Computed values

| Compound | Symmetry | Functional | Remark | Result | experiment |
|---|---|---|---|---|---|
| Zn₂Mn₆N | I4/mmm, no. 139 | DFT-r2SCAN | the magnetic order is undecided | largest atom-resolved magnetic moment 3.34 μ_B; saturation magnetization 0.71 T; absolute spin polarisation at the Fermi level 12 %; energy by which FM order is favored over the best competing order -109 meV per magnetic atom | - |
| Fe₄YB | P6/mmm, no. 191 | DFT-r2SCAN | - | ρ_calc 6.82 g cm⁻³; cohesive energy (E_coh) 4.99 eV per atom; Fermi-level density of states 0.39 per eV per atom | - |
| AuNa₂RbO₂ | Pnnm, no. 58 | DFT-PBE | - | mean atomic volume 19.9 Å³/atom | volume 18.90 Å³/atom (diffraction) |
| PbSO₄ | C2/m, no. 12 | DFT-PBE | - | ρ_calc 4.66 g cm⁻³; cohesive energy (E_coh) 4.49 eV per atom | PbSO4 (Pnma): cohesive energy 2390.4 kJ/mol (298 K); PbSO4 (orthorhombic, Pnma): density 6.29 g/cm³ (298 K) |
| VLi₂SiO₅ | C2/m, no. 12 | r2SCAN+U | - | ρ_calc 3.00 g cm⁻³; energy above the convex hull of competing phases 61 meV per atom | - |
| Ta₂BaCsS₆ | Cm, no. 8 | DFT-r2SCAN | - | formation energy -1.57 eV per atom | - |
| AlLi₂B | F-43m, no. 216 | DFT-PBE | - | formation energy 0.07 eV per atom | - |
| CsPF₆ | R-3, no. 148 | r2SCAN+rVV10 | - | ρ_calc 3.78 g cm⁻³; energy above the convex hull of competing phases -234 meV per atom; cohesive energy (E_coh) 4.29 eV per atom | - |
| ordered Rb₀.₅K₀.₅VH₃ | P-6m2, no. 187 | r2SCANh | - | mean atomic volume 15.4 Å³/atom | - |
| Pd₃BiO₄ | Fm-3m, no. 225 | DFT-PBE | - | calculated bandgap energy 0.00 eV | - |
| FeVF6 | P21/c | DFT-r2SCAN | - | mean atomic volume 12.9 Å³/atom | - |
| Ca₃N₂ | I4/mmm, no. 139 | DFT-r2SCAN | - | ρ_calc 2.61 g cm⁻³; energy above the convex hull of competing phases 297 meV per atom; cohesive energy (E_coh) 3.82 eV per atom; Fermi-level density of states 0.41 per eV per atom | Ca3N2 (cubic, Ia-3): density 2.67 g/cm³ (298 K) |
| Cu₃KTe₂ | C2/m, no. 12 | DFT-HSE06 | - | calculated bandgap energy 1.36 eV | - |
| dolomite-type BaTiB₂O₆ | - | DFT-HSE06 | - | calculated E_g^dir 4.37 eV; ρ_calc 4.16 g cm⁻³; energy above the convex hull of competing phases -8 meV per atom | - |
| half-Heusler BiPdGd | - | DFT-HSE06 | - | calculated E_g^dir 0.50 eV | band gap 0.08 eV (polycrystal, Arrhenius slope of high-temperature resistivity) |
| Au₂Y₂Cs | I4/mmm, no. 139 | DFT-PBE | - | total magnetic moment per atom 0.00 μB/atom | - |